Computed values

4H-germanium, (0001) surface, 13.1 Å film, hydrogen-capped
functional: PBEsol+D3(BJ)+SOC
remark: doubtful: it includes the strain energy of another functional's geometry
surface energy referenced to the bulk and molecular H$_{2}$: 0.468 J m-2

CsSrCl$_{3}$ (cesium strontium chloride) [Cmcm, no. 63]
functional: MACE-MPA-0 (machine-learned potential)
remark: without LO-TO splitting
highest Γ-point phonon frequency: 219 cm⁻¹

ordered PbS$_{0.5}$Se$_{0.5}$ [P2/m, no. 10], (110) surface, 11.0 Å film
functional: PBEsol
mean nearest-neighbour distance: 2.787 Å
vertical distance between the film's topmost and bottommost nuclei: 9.830 Å
minimum distance between any two atoms: 2.653 Å

CoS$_{2}$ (cobalt disulfide) [Pa$\bar{3}$, no. 205]
functional: PBEsol
net magnetization: 0.28 μB/atom
observed: saturation moment per atom = 0.3 μB (cubic pyrite)

TaMoS3Se [P3m1], neutral Mo-on-Ta antisite, 24-atom cell, from the pure elements
functional: rev-vdW-DF2
defect formation enthalpy ΔH$_{f}$: 0.48 eV

wurtzite indium(III) phosphide [P6$_{3}$mc, no. 186], (10$\bar{1}$0) surface, 10.8 Å film
functional: r²SCAN
EA: 3.92 eV
observed: InP (cubic, F-43m): electron affinity = 4.4 eV

NbO$_{4}$V [Imm2, no. 44], F$_{\mathrm{O}}$ (next to 1 Nb and 2 V), 6.25% F
functional: PBEsol
net magnetic moment of the simulation cell (spin only): 8.762 μ_B
max. atomic spin moment m$_{s}$: 1.686 μ_B

ordered PtSe$_{0.25}$S$_{1.75}$ [P3m1, no. 156], isolated sheet, 2 layers
functional: HSE06
computed minimum vertical band gap: 2.093 eV

ordered GaSe$_{0.25}$S$_{0.75}$ [Cm, no. 8]
functional: r²SCAN+D3(BJ)
computed minimum vertical band gap: 1.855 eV

ordered Mg$_{0.5}$Zn$_{0.5}$O [R3m, no. 160], (11$\bar{2}$0) surface, 9.8 Å film
functional: rigid-ion Morse (force field)
surface energy: 1.28 J m-2

PdSe2 [Pbca], Bi substituting for Se, 1 in 16
functional: rVV10
substitution energy: -0.14 eV

Hf4ZrC5 [R-3m]
functional: SevenNet-0 (machine-learned potential)
shear modulus (VRH average): 151.5 GPa
polycrystalline Young's modulus (Hill): 378.7 GPa
c$_{11}$: 444.2 GPa
c$_{12}$: 142.0 GPa
c$_{13}$: 171.5 GPa
c$_{33}$: 413.3 GPa